Simulation summary

Co7NiB8 (Pm), neutral O interstitial, 32-atom cell
functional: PBEsol
remark: doubtful: the average over energy may be far from the value at the Fermi level itself, and can even change the other way
density of states within about 0.4 eV of the Fermi energy: 0.391 states/eV per atom

In5GaNAs5 (P1), neutral Ga-on-In antisite (site 5 of 5), 24-atom cell, from the pure elements
functional: r2SCAN-L
remark: doubtful: it includes the strain energy of another functional's geometry
E_form: -0.3 eV

ordered Li3As0.5Sb0.5 (P-6m2, hexagonal), (11-20) face, 11.2 Å thick film
functional: mBEEF
conduction band minimum below the vacuum level: 3.2 eV

Mg5Zn7Ge6O24 (P1, triclinic)
functional: r2SCAN
maximum zone-centre phonon frequency ω_max of the modelled cell: 813.7 1/cm
ΔH_mix relative to Zn2GeO4 (R-3) and Mg2GeO4 (R-3): -2.039 meV atom⁻¹

Mo9NiSi6 (C2), neutral Si-on-Mo antisite (15-fold site), 32-atom cell
functional: r2SCAN
average outward relaxation of the first-neighbor shell around the defect: -0.003 Å
largest atomic shift in the host crystal: 0.136 Å

CaMgLaAg (P4mm, tetragonal), neutral La vacancy, 32-atom cell, chemical potentials of the pure elements
functional: SOGGA11
remark: doubtful: the cell isn't fully relaxed
E_form: 0.5 eV

Ga2Te5 (Cmc21)
functional: HSE12s
computed energy gap: 1.2 eV
expt.: Ga2Te5 (I4/m): smallest direct gap = 1.36 eV (film, optical absorption corrected for scattering)

Cs4Cu3NiAs4 (P1)
functional: HSE06
density of states within about 0.4 eV of the Fermi energy: 0.275 states/eV per atom
near-EF spin polarization: -2.12 %
largest on-site spin moment: 0.932 μB

BaCaTa2O6 (P4/mmm, tetragonal), neutral F interstitial defect, 30 atoms per supercell
functional: r2SCAN
largest atomic shift in the host crystal: 0.381 Å

Rb2PtAs2 (C2/c), neutral Pt interstitial, 30-atom cell
functional: HSE06
computed largest Eg near the Fermi energy: 1.127 eV
computed HOMO-LUMO energy gap ΔEHL: 1.127 eV

CrPt5, (010) film, about 12 Å thick, with Au for the outermost Pt
functional: r2SCAN
density of states within about 0.2 eV of the Fermi energy: 0.775 states/eV per atom
near-EF spin polarization: 58.39 %
largest on-site spin moment: 3.468 μB

SrNi2Ga2, (101) thin film, slab thickness of about 12 Å, indexed in the ordered cell, Ga atoms nearest the surface replaced with In
functional: r2SCAN
remark: doubtful
density of states within about 0.2 eV of the Fermi energy: 0.525 states/eV per atom

Pd3B (Pnma, orthorhombic)
functional: r2SCAN
lattice parameter a: 5.477 Å
b: 7.645 Å
lattice parameter c: 4.856 Å
expt.: a = 5.46, b = 7.56, c = 4.842 Å (diffraction, on the paper's own axes)

TaPd (P4/nmm, tetragonal), (100) face, 9.8 Å thick film
functional: HSE06
computed energy gap: 0.0 eV

MoPt4 (I4/mmm, tetragonal), (110) face, 7.7 Å thick film
functional: PBEsol
work function φ: 5.3 eV

Ag3GaAl2 (Pmmn, orthorhombic), (010) face, 4.4 Å thick film
functional: r2SCAN
density of states within about 0.2 eV of the Fermi energy: 0.446 states/eV per atom